DFT results

With DFT (r2SCAN), we obtain for zinc-blende cadmium sulfide [F$\bar{4}$3m] a second-order elastic constant C$_{44}$ of 25.79 GPa.

With rigid-ion Morse (force field), we obtain for GeSi$_2$O$_6$ [C222] (+3.6% equibiaxial strain in (100)) an E$_{strain}$ of 23.25 meV/atom and an avg. in-plane stress (+ = tension) of 6.959 GPa.

With DFT (r2SCAN), we obtain for barium calcium tungstate (Ba$_2$CaWO$_6$) [I4/m] (-4.5% equibiaxial strain in (110)) an atomic volume of 14.0 Å³/atom. Experiment gives unstrained Ba2CaWO6 (I4/m) a volume of 14.76 Å³/atom (diffraction).

With DFT (PBEsol), we obtain for LaYAl2O6 [I-42m] (+1.6% biaxial strain in the (001) plane) a lattice parameter along the a axis of 5.341 Å, a cell parameter along the c axis of 7.455 Å, a ρ$_{calc}$ of 5.898 g/cm3, an average nearest-neighbor distance of 1.996 Å, a minimum distance from Y to its nearest neighbors of 2.331 Å and a distance from Y to its farthest first-shell neighbor of 2.671 Å.

With PBE+D4, we obtain for a sheet of indium monoselenide (InSe) (remark: without LO-TO splitting) a maximum zone-center phonon frequency (no LO-TO splitting) of 225 cm-1.

With DFT (r2SCAN), we obtain for LaS [Fm-3m] (on the lattice of LaSe) a DOS near E$_F$ (about ±0.2 eV) of 0.645 states/eV per atom, an average v$_F$ of 6.379 10⁵ m/s, a modulus of rigidity (Hill average) of 33.40 GPa, a modulus of elasticity (Hill average) of 81.48 GPa, a second-order elastic constant C$_{11}$ of 115.7 GPa and a second-order elastic constant C$_{12}$ of 14.80 GPa.

With DFT (PBEsol), we obtain for Fe$_2$PdMn [P3m1] (+2% equibiaxial strain in (0001), other strain components zero) (remark: not the ground state; doubtful) a total magnetic moment per atom of 0.53 μB per atom.

With PET-OMAD-S (machine-learned potential), we obtain for ordered Sn$_{0.25}$Ge$_{0.75}$ [P3m1] (uniaxial [0001] strain of +2.4%) an E$_{strain}$ of 4.397 meV/atom and an applied uniaxial stress (σ > 0 for tension) of 2.254 GPa.

With DFT (LDA), we obtain for Ta4RhAl11 [C222] a ρ$_{calc}$ of 7.666 g/cm3, an average nearest-neighbor distance of 2.666 Å, a lattice parameter along the a axis of 5.357 Å, a b of 8.449 Å, a cell parameter along the c axis of 10.75 Å and an average distance from the Rh site to its 12 nearest neighbors of 2.777 Å.

With DFT (r2SCAN), we obtain for wurtzite InAs [P63mc] (remark: doubtful: the gap is so narrow that the bands may be crossed or inverted) a calculated VBM–CBM gap of 0.14 eV. Experiment gives InAs (wurtzite, P63mc) a band gap of 0.44 eV (nanostructure, 300 K, polarized photocurrent spectroscopy).

Calculations on ordered Mg$_{0.75}$Zn$_{0.25}$O [C2/m] with DFT (PBE) yield a lowest ω$_{opt}$(Γ) (< 0 if imaginary) of 144.3 cm-1.

With DFT (LDA), we obtain for BeSiN2 [P-6m2] a DOS near E$_F$ (about ±0.2 eV) of 0.103 states/eV per atom.

Calculations on 3C-silver with revPBE yield an atomic volume of 18.4 Å³/atom. In the lab, it shows a volume of 16.87 Å³/atom (diffraction).

Calculations on PbTiCSn [Pmm2] (at 1 GPa) with DFT (r2SCAN) yield a DOS near E$_F$ (about ±0.2 eV) of 0.541 states/eV per atom.

With PET-OMat-S (machine-learned potential), we obtain for L10 NiFe [P4/mmm] (started as Cmmm) a relative total energy (P4/mmm phase taken as zero) of -0.10 meV/atom.

Calculations on HfZr$_2$N$_3$ [P$\bar{3}$m1] (-2% equibiaxial strain in (0001)) with DFT (PBEsol) yield a strain component in the direction normal to (0001) of 1.702 %.

Calculations on MnP-type platinum silicide (uniaxial [001] strain of +3%) with SCAN yield a DOS near E$_F$ (about ±0.2 eV) of 0.244 states/eV per atom.

With PBE0@PBE, we obtain for 8H-silicon carbide a calculated lowest direct band-gap energy E$_{dir}$ of 4.521 eV. In experiments on SiC (3C, F-43m), the smallest direct gap is 6.0 eV (298 K).

With DFT (r2SCAN), we obtain for antiperovskite Ca$_3$SnO a ρ$_{calc}$ of 3.787 g/cm3, an average nearest-neighbor distance of 2.608 Å, a lattice parameter along the a axis of 4.817 Å and an average distance from the Sn site to its 12 nearest neighbors of 3.406 Å. Experiment gives it a = 4.83 Å (cubic antiperovskite).

With GW (G0W0@PBE), we obtain for GeC7 [P-43m] (+1% biaxial strain in the (001) plane) a calculated VBM–CBM gap of 3.20 eV.

With PBE+D3(BJ), we obtain for SnSSe [R3m] an enthalpy of formation of -0.20 eV atom⁻¹.

Calculations on a sheet of BaBi2Te4 with DFT (PBEsol) yield an average nearest-neighbor distance of 3.168 Å, a distance between the outermost atomic planes of 11.67 Å, a lattice parameter along the a axis of 4.481 Å and an average distance from the Ba site to its 6 nearest neighbors of 3.406 Å.

With DFT (PBEsol), we obtain for Ti7CoSi8 [Pm] an average distance from the Co site to its 6 nearest neighbors of 2.428 Å.

With PET-OMat-S (machine-learned potential), we obtain for La2TiFeO6 [P4/mmm] an atomic volume of 12.2 Å³/atom.